With r²SCAN+D3(BJ)-ATM, we obtain for MgHfSi₂O₇ (C2) (biaxially strained by -1.2% in the (010) plane) a calculated smallest direct gap of 5.458 eV.

Calculations on aluminum nitride (Fm3̄m) with GGA-PBE yield a bulk modulus of 251 GPa. When it is measured, the bulk modulus is 295 GPa (powder, diamond anvil cell equation of state).

Calculations on TiNbC2 (P4/mmm) (at 4.5 GPa) with GGA-PBE (remark: without LO-TO splitting) yield a highest zone-center phonon frequency of 609 cm⁻¹.

With PBE+D3(BJ), we obtain for SnReS₃Se (P3m1) a density of states within about 0.2 eV of the Fermi level of 0.424 states/eV per atom.

With SevenNet-l3i5 (machine-learned potential), we obtain for the zinc hafnium fluoride ZnHfF₆ (Fm3̄m) a shear modulus (Hill average) of 29.88 GPa, a Young's modulus (Hill average) of 80.45 GPa, an elastic constant C11 of 170.8 GPa, an elastic constant C12 of 45.27 GPa, an elastic constant C44 of 17.26 GPa and a Poisson's ratio (Hill average) of 0.346.

With PBE0, we obtain for SnSiO₄ (Cmmm) (with the lattice vectors of GeSiO₄) a calculated band gap of 6.78 eV.

With DFT-LDA, we obtain for 2H-SiGe a calculated band gap of 0.33 eV. Measurements on Si0.5Ge0.5 (alloy, amorphous) find an optical gap of 1.45 eV (film, hydrogenated a-Si,Ge:H, about 50 at.% Ge, glow discharge, Tauc plot).

Calculations on β-magnesium pyrophosphate (biaxially strained by -1.6% in the (001) plane) with GGA-PBEsol (remark: doubtful) yield a hole mass (harmonic mean over directions) of 2.181 m_e.

With HSE06@PBE, we obtain for Zn₄SSeTe₂ (P3m1) a calculated band gap of 1.12 eV.

Calculations on Hf3NbO8 (Pm-3m) (+1.5% biaxial strain in the (001) plane) with GGA-PBEsol yield a volume of 10.7 Å³ per atom.

Calculations on Ga5SbN4As2 (P3m1) with DFT-LDA yield a density of states within about 0.4 eV of the Fermi level of 0.155 states/eV per atom.

Calculations on InB₆As₇ (Fmm2) with PBE+D3 yield a formation energy of 0.50 eV per atom.

With r²SCAN, we obtain for FePb2 (P42/mnm) a net magnetic moment of 0.63 μB per atom.

Calculations on silicon carbide (P6₃mc) (ε_biax = +1.6% in the (0001) plane, all other strains zero) with GFN1-xTB (tight binding) yield a calculated band gap of 2.29 eV. In the lab, unstrained SiC (6H) shows a band gap of 3.0 eV (approximate value).

With r²SCAN, we obtain for MoFe2Al (I4/mmm) (-1.5% biaxial strain in the (001) plane) a net magnetic moment of 0.00 μB per atom.

With HSE06@PBE, we obtain for wurtzite GaAs (P63mc) a calculated band gap of 1.21 eV. In the lab, GaAs (zincblende, F-43m) shows a band gap of 1.4 eV.

Calculations on PbHgTe2 (R-3m) (at 2 GPa) with r²SCAN yield a density of states within about 0.2 eV of the Fermi level of 0.317 states/eV per atom and a mean Fermi velocity of 6.652 10⁵ m/s.

With r²SCAN, we obtain for vanadium carbide (Fm3̄m) (with the lattice vectors of TiC) a density of states within about 0.2 eV of the Fermi level of 0.666 states/eV per atom and a mean Fermi velocity of 4.170 10⁵ m/s.

Calculations on W₂GeSi₃ (Cmmm) (under uniaxial strain of -3% in the [100] direction, other dimensions fixed) with GGA-PBE yield a density of states within about 0.4 eV of the Fermi level of 0.173 states/eV per atom.

With GGA-PBE, we obtain for Hf₂ZrCN₂ (I4/mmm) (biaxially strained by -0.8% in the (001) plane) a lattice constant a of 3.219 Å, a lattice constant c of 13.91 Å, a density of 11.25 g/cm³, a mean distance to the nearest neighbour of 2.274 Å, a shortest distance from C to its first shell of neighbours of 2.270 Å and a longest distance from C to its first shell of neighbours of 2.276 Å.

Calculations on Ba₂CoS₂Br₂ (I4/mmm) (magnetic moments reversed on every other (110) plane) with GGA-PBE yield a calculated band gap of 0.00 eV.

Calculations on Ti3C2Si (P63/mmc) with GGA-PBEsol yield a bulk modulus of 197 GPa. Experiment gives it a bulk modulus of 185.6 GPa.

Calculations on SnO2 (I-42d) with GGA-PBEsol yield a calculated band gap of 2.31 eV. In the lab, SnO2 (rutile, P42/mnm) shows a band gap of 3.7 eV (0 K).

With PBE+D3(BJ), we obtain for Nb₂Mo₂Se₅Te₃ (Pm) a formation energy of -0.60 eV per atom.

With r²SCAN, we obtain for GeFe2O4 (Fd-3m) (at 6 GPa) a volume of 10.2 Å³ per atom. Measurements on GeFe2O4 (Fd-3m) at ambient pressure find a volume of 10.63 Å³/atom (diffraction).

Calculations on the cadmium zinc tungsten oxide CdZnW₂O₈ (P2) with PBE0 yield a calculated smallest direct gap of 5.067 eV.

With PET-MAD-S 1.6 (machine-learned potential), we obtain for the zirconium niobium oxide ZrNbO₄ (P4̄m2) a volume of 10.9 Å³ per atom.

Calculations on Fe₇Co₄Ni₃ intermetallic (P4/mmm) (-1.5% [001] uniaxial strain) with GGA-PBEsol yield a volume of 11.0 Å³ per atom.

Calculations on Li₂GeTeO₆ (R3) (biaxially strained by +2% in the (0001) plane) with HSEsol yield a calculated band gap of 2.91 eV. In the lab, unstrained Li2GeTeO6 (R3) shows a band gap of 4.65 eV (powder, diffuse reflectance).

With PET-MAD-S 1.6 (machine-learned potential), we obtain for the magnesium zinc selenide MgZnSe₂ (P3m1) (biaxially strained by -0.8% in the (0001) plane) a lowest optical phonon at the zone centre (negative if imaginary) of 55.74 cm⁻¹.

With MACE-MPA-0+D3(BJ) (machine-learned potential), we obtain for InGaO₃ II (+3% [0001] uniaxial strain) a volume of 12.0 Å³ per atom. In the lab, unstrained InGaO3 (P63/mmc) shows a volume of 11.42 Å³/atom (diffraction).

Calculations on Mn₅SbO₁₂ (C2/m) (ε_biax = +3.6% in the (001) plane, all other strains zero) with PBE+D3(BJ) (remark: doubtful) yield an energy relative to the unstrained cell of 32.12 meV/atom.